| compound | symmetry | system | method | result | measured |
|---|---|---|---|---|---|
| BeMnZr | Imma, no. 74 | - | r2SCAN+rVV10 | density 5.72 g/cm³; energy above competing phases 78 meV/atom; cohesive energy 4.56 eV/atom; states at Fermi level 0.57 per eV per atom | - |
| Fe2HgSe2 | I4/mmm, no. 139 | - | PBEsol | density 7.62 g/cm³; states at Fermi level 0.28 per eV per atom | - |
| Nb2B3 | Cmcm, no. 63 | - | r²SCAN | density 7.19 g/cm³; energy above competing phases -7 meV/atom; cohesive energy 7.11 eV/atom; states at Fermi level 0.27 per eV per atom | - |
| tungsten(VI) dichloride dioxide | Fmm2, no. 42 | - | PBE | formation energy -1.65 eV/atom | WO2Cl2 (phase not stated): formation enthalpy -780 kJ/mol (298 K) |
| BeRuV2P2 | P-4m2, no. 115 | - | r2SCAN+rVV10 | formation energy -0.71 eV/atom | - |
| ZrCo2Ge | P6_3/mmc, no. 194 | - | r²SCAN | volume 14.5 Å³/atom | - |
| YCaB8 | Cmmm, no. 65 | - | r²SCAN | net magnetic moment 0.00 μB/atom | - |
| CeOs2 | Fd-3m | - | PBEsol | log10 of the Kondo temperature in K 4.0; share of the time for which Ce's 4f shell is empty, in the Kondo model 45 %; mean strength of the 4f shell's mixing over the 3 eV below the Fermi level 224 meV | - |
| NH2Cl3 | P2_1/m, no. 11 | - | r2SCAN+D4 | net magnetic moment 0.00 μB/atom | - |
| SnCoMn2 | F-43m, no. 216 | - | r²SCAN | largest atomic moment 3.63 μB; magnetisation 0.00 T; size of the spin polarisation at Fermi level 0.0 %; lead of parallel spins over the best other order -22 meV per magnetic atom | saturation moment per atom 0.745 μB (polycrystal, 5 K, SQUID) |
| TaHgI2Br5 | P1, no. 1 | - | r2SCAN+D4 | volume 36.9 Å³/atom | - |
| TcEuH8 | I4mm, no. 107 | - | HSE06 | formation energy -0.20 eV/atom | - |
| chalcopyrite zinc tin phosphide | - | - | r2SCAN+rVV10 | volume 22.4 Å³/atom | - |
| Co8Mn3ScSi4 | Pm-3m, no. 221 | - | r²SCAN | formation energy -0.49 eV/atom | - |
| PdLaSi3 | I4mm, no. 107 | - | r²SCAN | net magnetic moment 0.00 μB/atom | - |
| Sr2CoH6 | Fm-3m | double counting: fixed, kelvin: 600 | PBEsol+DMFT at 600 K with a fixed double counting, paramagnetic | paramagnet's gap by DMFT 0.0 eV; mass enhancement by DMFT 1.3; electronic heat capacity coefficient γ by DMFT, per formula unit 4.8 mJ/(mol K²); paramagnet's largest lasting local moment along one axis by DMFT 0.2 μB; largest instantaneous local moment along one axis by DMFT 1.25 μB | - |